{"compound": "Sc3AlN4", "space_group": "Pmmm", "method": "DFT-r2SCAN", "volume [Å^3/atom]": 10.7}
{"compound": "trigonal C5Si", "space_group": "P3m1", "method": "SevenNet-l3i5 (machine-learned potential)", "volume [Å^3/atom]": 7.0}
{"compound": "monoclinic PdAg3Sn4", "space_group": "P2/m", "method": "PET-OMAD-S (machine-learned potential)", "volume [Å^3/atom]": 21.7}
{"compound": "rhombohedral CuCrAsCl", "space_group": "R3m", "method": "DFT-PBE", "volume [Å^3/atom]": 19.1}
{"compound": "tetragonal NiSi3P4", "space_group": "I-42m", "system": "at 4 GPa", "method": "WC", "volume [Å^3/atom]": 16.9, "experimental value": "NiSi3P4 (I-42m) at ambient pressure: volume = 17.22 Å³/atom (diffraction)"}
{"compound": "hexagonal LiAlO2", "space_group": "P63/mmc", "method": "DFT-PBEsol", "volume [Å^3/atom]": 9.8, "experimental value": "LiAlO2 (P41212): volume = 10.43 Å³/atom (345 K, diffraction)"}
{"compound": "rhombohedral GeBiSbS4", "space_group": "R3m", "method": "r²SCAN+rVV10", "volume [Å^3/atom]": 23.9}
{"compound": "trigonal RuNiBi2", "space_group": "P-3m1", "method": "vdW-DF2", "volume [Å^3/atom]": 23.2}
{"compound": "orthorhombic Cr3GaB4", "space_group": "Pmmm", "system": "+1.2% (001) biaxial strain", "method": "revTPSS", "volume [Å^3/atom]": 8.7}
{"compound": "TiNbSi2", "space_group": "Pmm2", "method": "DFT-PBEsol", "volume [Å^3/atom]": 14.8}
{"compound": "hexagonal K5NaSe3", "space_group": "P-62m", "method": "PET-OMAD-S (machine-learned potential)", "volume [Å^3/atom]": 35.5}
{"compound": "AlInO3", "space_group": "R3c", "system": "-1.6% biaxial strain in the (0001) plane", "method": "PET-OMAD-S (machine-learned potential)", "volume [Å^3/atom]": 10.0}
{"compound": "orthorhombic HfTaNb2C4", "space_group": "Cmmm", "method": "MACE-MPA-0 (machine-learned potential)", "volume [Å^3/atom]": 11.6}
{"compound": "tetragonal CPb3", "space_group": "P-4m2", "method": "DFT-PBE", "volume [Å^3/atom]": 28.5}
{"compound": "LaN3O6", "space_group": "R3m", "system": "-3.6% biaxial strain in the (0001) plane", "method": "MACE-MPA-0 (machine-learned potential)", "remark": "doubtful: it relaxed to a cell whose proportions differ from the given one's by over 8%", "volume [Å^3/atom]": 13.5}
{"compound": "rhombohedral LiBiO2", "space_group": "R-3m", "method": "r²SCAN+SOC", "volume [Å^3/atom]": 13.4, "experimental value": "LiBiO2 (Ibam): volume = 14.51 Å³/atom (diffraction)"}
{"compound": "trigonal Ga3Al3PAs5", "space_group": "P3m1", "method": "GFN1-xTB (tight binding)", "volume [Å^3/atom]": 22.6}
{"compound": "SrFeCO2", "space_group": "P4/mmm", "system": "-4.5% uniaxial strain along [001]", "method": "SevenNet-0 (machine-learned potential)", "volume [Å^3/atom]": 11.4}
{"compound": "hexagonal TaAl5", "space_group": "P6322", "method": "LAK", "volume [Å^3/atom]": 16.1}
{"compound": "tetragonal WCu", "space_group": "P4/mmm", "system": "-3% (001) biaxial strain", "method": "rev-vdW-DF2", "volume [Å^3/atom]": 13.7}
{"compound": "VHfCN", "space_group": "R3m", "system": "-1.5% biaxial strain in the (0001) plane", "method": "WC", "volume [Å^3/atom]": 10.1}
{"compound": "rhombohedral Y2ScInN4", "space_group": "R3m", "system": "-4.5% (0001) biaxial strain", "method": "DFT-r2SCAN", "volume [Å^3/atom]": 12.5}
{"compound": "trigonal In2PI", "space_group": "P3m1", "system": "+1.6% (0001) biaxial strain", "method": "PBE+D3(BJ)", "volume [Å^3/atom]": 29.3}
{"compound": "RuNi", "space_group": "R-3m", "system": "-0.8% biaxial strain in the (0001) plane", "method": "DFT (LDA)", "volume [Å^3/atom]": 11.6}
{"compound": "rhombohedral Ti3Mo3Co7", "space_group": "R3m", "system": "-0.75% (11-20) biaxial strain", "method": "MACE-MPA-0 (machine-learned potential)", "volume [Å^3/atom]": 12.8}
{"compound": "AuPb2Sn2", "space_group": "Aea2", "method": "DFT-PBE", "volume [Å^3/atom]": 28.3}
{"compound": "RbAlSiO4", "space_group": "P63", "method": "MACE-MPA-0 (machine-learned potential)", "volume [Å^3/atom]": 15.7}
{"compound": "In3P2As", "space_group": "Cc", "system": "-0.5% uniaxial strain along [001]", "method": "GFN1-xTB (tight binding)", "volume [Å^3/atom]": 27.0}
{"compound": "monoclinic HfWO5", "space_group": "Pm", "method": "PET-OMat-S (machine-learned potential)", "volume [Å^3/atom]": 14.3}
{"compound": "Pd2Ni6Ge7Si", "space_group": "Pm", "system": "-0.5% biaxial strain in the (001) plane", "method": "DFT-PBEsol", "volume [Å^3/atom]": 13.6}
{"compound": "rhombohedral CdZn2S3", "space_group": "R3", "method": "PET-MAD-S 1.6 (machine-learned potential)", "volume [Å^3/atom]": 21.4}
{"compound": "orthorhombic Cu2NiSn", "space_group": "Amm2", "system": "+2% (001) biaxial strain", "method": "SevenNet-0 (machine-learned potential)", "volume [Å^3/atom]": 14.0, "experimental value": "unstrained Cu2NiSn (Fm-3m): volume = 13.26 Å³/atom (diffraction)"}